Crystal	Space group	Case	experimental value	Method	Remark	Result
Ta4Co7Ge6	Im-3m	-	-	PBE+rVV10L	-	density of states N(E) averaged over approximately EF ± 0.4 eV 0.787 states/eV per atom; electron spin polarization in an energy window around EF 16.04 %; maximum atom-resolved spin moment 0.640 μB
Sc₃NbN₄	Pm-3m	-	-	PBEsol	-	lowest zone-centre optic mode frequency (negative when imaginary) 228.3 cm-1
Ta₂Si₄C₃Ge₃	P3m1	-	-	LDA	doubtful: it includes the strain energy of another functional's geometry	formation energy per atom 0.15 eV per atom
Li₂NbBiO₆	R3	-2.4% uniaxial deformation along [1-100], cell otherwise fixed	-	PBEsol	-	electron band mass 0.61 m_0
Li₃Cr₃SiO₈	P2	-	-	r²SCAN	-	maximum atom-resolved spin moment 2.860 μB
LaScSe3	P3m1	-	-	PBE	-	formation energy per atom -1.71 eV per atom
ZrSnGe₄Si₂O₁₆	Cm	-2.4% uniaxial strain parallel to [001]	-	r²SCAN	-	largest Zr–ligand distance in the first coordination shell 2.100 Å; average Poisson strain 0.686 %
LiCu₂	P-3m1	-	-	r²SCAN	-	density of states N(E) averaged over approximately EF ± 0.2 eV 0.276 states/eV per atom; Fermi velocity averaged over the Fermi surface 9.883 10⁵ m/s
CdIn₂GeO₆	P-6m2	under an applied pressure of 5 GPa	-	PBEsol	-	average volume per atom 12.5 Å³/atom
In₂AlP₂As	P3m1	-	-	LDA	-	G_VRH 35.77 GPa; Hill-averaged Young's modulus 91.95 GPa; single-crystal elastic constant C11 124.9 GPa; single-crystal elastic constant C12 46.91 GPa; single-crystal elastic constant C13 40.36 GPa
collapsed tetragonal CaFe₂As₂	-	under biaxial strain of -2.4% in the (110) plane, other dimensions fixed	-	PBEsol	without LO-TO splitting	top zone-centre optical mode 360 cm-1
ScRh₆C₂S₂	Pm	under biaxial strain of +2% in the (100) plane	-	PET-OMat-S (machine-learned potential)	-	energy relative to the unstrained structure 5.207 meV/atom; average of the two in-plane principal stresses (tension taken as positive) 3.062 GPa
FeHf₂NbO₈	Cmm2	-	-	PBEsol	-	calculated E_gap 0.55 eV
SnGe₄SiN₈	C2/m	under biaxial strain of +2.4% in the (010) plane, other dimensions fixed	-	HSE06@PBE	-	calculated E_gap 1.71 eV
beta-GaS	-	-	band gap = 2.4 eV (approximate)	GW (G0W0 from PBEsol)	-	calculated E_gap 2.38 eV
PbSrTi₂O₆	P4/mmm	-	-	SevenNet-0 (machine-learned potential)	-	average volume per atom 12.4 Å³/atom
WTeSe	-	sheet, +2.25% biaxial strain in its plane	-	PET-OMat-S (machine-learned potential)	without LO-TO splitting	top zone-centre optical mode 267 cm-1
Ba₂PbGeF₁₂	C2/m	-	-	PBEsol	-	direction-averaged hole mass mh (harmonic mean) 3.284 m_0
Ti₃CN₂	C2/m	-	-	r2SCAN+D3(BJ)	-	formation energy per atom -1.74 eV per atom
HfPtS₂Se₂	Pm	-	-	LDA (VWN)	-	calculated E_gap 0.33 eV
2H-SiC	-	under biaxial strain of +2% in the (0001) plane	unstrained SiC (2H, P63mc): band gap = 3.33 eV	GW (G0W0 from PBE)	-	calculated E_gap 3.28 eV
Co₃Ag₃Sn₂	Pmm2	-	-	PBEsol	-	average volume per atom 15.4 Å³/atom
WSSe	P-3m1	-2.4% uniaxial strain parallel to [1-100]	WSSe (P3m1): optical gap = 1.84 eV (film, 1 layer, photoluminescence band centre)	r2SCAN+rVV10	-	calculated E_gap 0.83 eV
KLaScTaO₆	P4mm	-	-	MACE-MPA-0 (machine-learned potential)	-	average volume per atom 13.6 Å³/atom